Task: estimate the r2SCAN meta-GGA result for MoC in No. 71.
Answer: net magnetic moment μ 0.0 μB per atom

Q: What does r2SCAN meta-GGA give for the (11-20) surface plane of CaTiO3 in No. 161?
A: The ionization potential is 6.5 eV.

Q: What does r²SCAN+rVV10 give for Ta3Te2 in No. 12?
A: The crystal density is 11.00 g/cm^3, the ΔE vs. competing phases is 55 meV/atom, the crystal binding energy relative to isolated atoms is 6.26 eV atom⁻¹ and the density of states at the Fermi energy is 0.46 per eV per atom.

Q: What does r2SCAN meta-GGA give for Ca2ZrO2 in No. 129?
A: The elastic shear modulus is 63 GPa and the modulus of elasticity in tension is 158 GPa.

Task: estimate the r2SCAN meta-GGA result for ordered Hf0.8Zr0.2C in No. 87.
Answer: ΔE_f -1.1 eV atom⁻¹

Q: What does r²SCAN+rVV10 give for Pb2CdS3 in No. 156?
A: The ΔE_f is -0.7 eV atom⁻¹.

Task: estimate the r2SCAN meta-GGA result for La2ThTa2N6 in I4/mmm.
Answer: atomic volume 15 Å3/atom

Task: estimate the an estimate of Ce³⁺'s light (r²SCAN+U ΔSCF and a learned potential's force constants, scaled to measurement) result for Ba2YAlO5 in P21/m.
Answer: estimated Ce³⁺ 5d–4f photoluminescence (PL) energy 2.46 eV

Task: estimate the r2SCAN meta-GGA result for BeAlVO4 in Pnma.
Answer: bulk modulus 221 GPa

Task: estimate the r²SCAN+rVV10 result for Sr2Ta2O7 in Cmcm.
Answer: ⟨γ⟩_Wulff 1.06 J/m2, Wulff area fraction of the main facet family 46 %, Wulff shape flatness 1.74 and E_form (5 nm NP) -3.246 eV atom⁻¹

Q: What does r2SCAN meta-GGA give for the (210) surface plane of D03 Fe3Co?
A: The E_surf is 2.8 J/m2.

Q: What does HSE06 hybrid DFT give for SrAg7FeV7F48 in No. 12?
A: The calculated E_g is 1.1 eV.

Task: estimate the r2SCAN meta-GGA result for PdCu5Au6 in No. 123.
Answer: crystal density 14.99 g/cm^3, ΔE vs. competing phases 11 meV/atom, crystal binding energy relative to isolated atoms 3.74 eV atom⁻¹ and density of states at the Fermi energy 0.28 per eV per atom

Task: estimate the r2SCAN meta-GGA result for the (010) surface plane of brownmillerite-type Sr2In2O5 (remark: may be polar).
Answer: E_surf 1.6 J/m2

Q: What does r2SCAN meta-GGA give for ScInAl2O6 in No. 11?
A: The elastic shear modulus is 123 GPa and the modulus of elasticity in tension is 312 GPa.

Q: What does r2SCAN meta-GGA give for Tm4Ir3Pt9 in No. 221?
A: The atomic volume is 16 Å3/atom.

Q: What does r2SCAN meta-GGA give for Nb2CoAl3 in No. 53?
A: The elastic shear modulus is 117 GPa and the modulus of elasticity in tension is 284 GPa.

Q: What does r2SCAN meta-GGA give for delafossite YCuO2 in No. 166?
A: The STH binding energy is 0.16 eV and the depth of the hole polaron level is 0.62 eV.

Task: estimate the r²SCAN+rVV10 result for Ba3Pt2Bi7 in No. 10.
Answer: crystal density 9.83 g/cm^3, ΔE vs. competing phases 59 meV/atom, crystal binding energy relative to isolated atoms 3.72 eV atom⁻¹ and density of states at the Fermi energy 0.48 per eV per atom

Q: What does r²SCAN+rVV10 give for Li3TlF6 in No. 14?
A: The CB to CB+1 separation ΔE at the CBM k-point is 1.09 eV, the smallest energy separation to the next band among states near the valence band maximum is 0.00 eV, the smallest principal effective mass of holes is 2.20 mₑ, the effective hole mass m_h* along the direction of largest mass is 26.41 mₑ, the magnitude of the exchange splitting of the valence band edge is 0.00 eV and the vertical energy spacing from the valence band edge to the next band below is 0.09 eV.

Task: estimate the r2SCAN meta-GGA result for Ta2Ru3Cd4 in I4/mmm.
Answer: atomic volume 18 Å3/atom

Task: estimate the r2SCAN meta-GGA result for Rb2GeW3O12 in No. 212.
Answer: elastic shear modulus 92 GPa and modulus of elasticity in tension 226 GPa

Q: What does r²SCAN+D4 give for Li2ZrN2 in No. 164?
A: The bulk modulus is 146 GPa.

Task: estimate the r²SCAN+rVV10 result for Na6Ca(SO4)4 in No. 5.
Answer: net magnetic moment μ 0.0 μB per atom